DFT results

Q: What does PBE give for Ti3VO8 in P-4m2 (-1.5% [001] uniaxial strain) (remark: doubtful: the average over energy may be far from the value at the Fermi level itself, and can even change the other way)?
A: The density of states within about 0.4 eV of the Fermi energy is 0.244 states/eV per atom and the spin polarization near the Fermi level is 86.53 %.

Task: estimate the SevenNet-0 (machine-learned potential) result for ordered In0.5Al0.5N in P3m1.
Answer: C44 56.30 GPa, Poisson's ratio (Voigt–Reuss–Hill average) 0.312, empirical Vickers hardness estimate 10.40 GPa, polycrystalline P-wave velocity 6.875 km/s, shear sound speed (polycrystalline) 3.597 km/s and θD^el 506.3 K

Task: estimate the LDA result for HfSn3O8 in Pmmm (remark: doubtful: it includes the strain energy of another functional's geometry).
Answer: formation energy -2.35 eV per atom

Q: What does PBEsol give for PbZrO3 in Amm2 (+3% biaxial strain parallel to (100), zero out-of-plane strain)?
A: The lowest ω_opt(Γ) (< 0 if imaginary) is -68.48 1/cm.

Task: estimate the PBEsol result for Pt2Ni2SiGe3 in Pm.
Answer: lattice parameter along the a axis 5.446 Å, cell parameter along the b axis 3.552 Å, unit-cell parameter c 5.940 Å, theoretical density 10.89 g cm⁻³, nearest-neighbor distance averaged over all atoms 2.364 Å and interaxial angle β in the conventional cell 90.17 deg

Task: estimate the PET-OMAD-S (machine-learned potential) result for Sn4SiGeN8 in Pm.
Answer: formation energy -0.05 eV per atom

Q: What does PBE+D3(BJ) give for ZrPtS4 in P2/m?
A: The cell volume per atom is 19.7 Å3/atom.

Q: What does GW (G0W0 from LDA) give for wurtzite ZnS in P63mc (started as wurtzite)?
A: The calculated bandgap energy is 3.36 eV.
Experimentally, ZnS (P63mc) has a band gap of 3.91 eV (2H, 2 K, gap at Gamma).

Task: estimate the rev-vdW-DF2 result for TiPdGe in P4/nmm.
Answer: density of states within about 0.2 eV of the Fermi energy 0.822 states/eV per atom

Q: What does LDA give for GeC in R-3m?
A: The lattice parameter along the a axis is 3.195 Å, the unit-cell parameter c is 16.24 Å, the theoretical density is 5.876 g cm⁻³, the nearest-neighbor distance averaged over all atoms is 1.764 Å and the minimum nearest-neighbour distance for Ge is 1.979 Å.

Task: estimate the AM05 result for NbAl5 in P6_322.
Answer: formation energy -0.21 eV per atom

Q: What does PBEsol give for an atomically thin sheet of GaSbSTe2 (remark: doubtful)?
A: The E_vac − E_CBM is 5.43 eV.

Q: What does PBEsol give for thortveitite-type In2Si2O7 (pressure: 5 GPa)?
A: The calculated bandgap energy is 2.84 eV.

Q: What does PBE give for Ba2RuSnO6 in P4/mmm (+2% [100] uniaxial strain)?
A: The magnetic moment is 0.22 Bohr magnetons per atom.

Q: What does LDA give for Cu?
A: The cell volume per atom is 10.9 Å3/atom.
Measurements on it find a volume of 11.60 Å³/atom (diffraction).

Q: What does PET-OMat-S (machine-learned potential) give for MgY4ScRu2 in R-3m?
A: The formation energy is -0.09 eV per atom.

Q: What does PBE give for Mo6GaAs in Pm-3 (under biaxial strain of -2% in the (001) plane)?
A: The theoretical density is 10.06 g cm⁻³, the nearest-neighbor distance averaged over all atoms is 2.522 Å, the minimum first-shell coordination distance d_min of Mo is 2.425 Å, the longest center-to-vertex distance in the Mo coordination polyhedron is 3.049 Å and the (001) out-of-plane strain is 1.484 %.

Q: What does PBE give for MgAgAs-type TiPtGe?
A: The hole eff. mass (directional harmonic avg.) is 0.643 m₀.

Task: estimate the PET-MAD-S 1.6 (machine-learned potential) result for Y3ScIn4Al4N12 in P3m1.
Answer: cell volume per atom 11.5 Å3/atom

Task: estimate the PET-OMat-S (machine-learned potential) result for Rb2FCl in Pma2 (-1% [100] uniaxial strain).
Answer: cell volume per atom 33.0 Å3/atom

Task: estimate the r2SCAN result for ZrSiN2O in Cc.
Answer: cell volume per atom 15.4 Å3/atom

Task: estimate the SevenNet-l3i5 (machine-learned potential) result for ordered Cd0.5Mg0.5V2O4 in F-43m.
Answer: bulk modulus 146 GPa

Task: estimate the LDA result for Ba2SrTi3O9 in P4mm (under biaxial strain of +0.8% in the (001) plane).
Answer: calculated smallest direct gap 1.930 eV

Q: What does LDA give for CrCoAs in P4/nmm (+4.5% biaxial strain parallel to (001), zero out-of-plane strain)?
A: The nearest-neighbor distance averaged over all atoms is 2.383 Å, the minimum first-shell coordination distance d_min of As is 2.369 Å and the longest center-to-vertex distance in the As coordination polyhedron is 2.633 Å.